Bi2Ca4O (No. 139), Se replacing Bi (SeBi), 1 out of 10 | DFT-r2SCAN | unit-cell parameter a 4.709 Å | c 16.54 Å | average distance from the dopant site to its 9 nearest neighbors 3.267 Å | ΔV/V (per-atom volumes) -0.927 %
Sn3In3Y10 (No. 189), neutral In vacancy (VIn), 32-atom cell, chemical potentials of the pure elements | DFT-PBEsol | E_f 2.36 eV
CuCoLa2C (No. 123), neutral Co-on-C antisite (CoC), 30-atom cell, chemical potentials of the pure elements | DFT-PBEsol | E_f 2.00 eV
MgCa3O4 (No. 47) | DFT (LDA) | theoretical maximum gap around the Fermi energy 3.760 eV | theoretical E_LUMO − E_HOMO 3.760 eV
sodium thiophosphate (No. 31) | DFT-HSE06 | V/N 26.0 Å^3/atom [measured: Na3PS4 (P-421c): volume = 21.44 Å³/atom (300 K, diffraction)]
Cs2RhF6 (P-3m1) | DFT-PBEsol | V/N 18.2 Å^3/atom
GaBa6Sb2 (No. 157), neutral Ga self-interstitial (Ga_i), 27-atom cell, chemical potentials of the pure elements | DFT-PBEsol | E_f -0.39 eV
AuPt2Ru (No. 166), (11-20) face, 5.5 Å thick film | SOGGA | average DOS within approximately ±0.2 eV of the Fermi level 1.282 states/eV per atom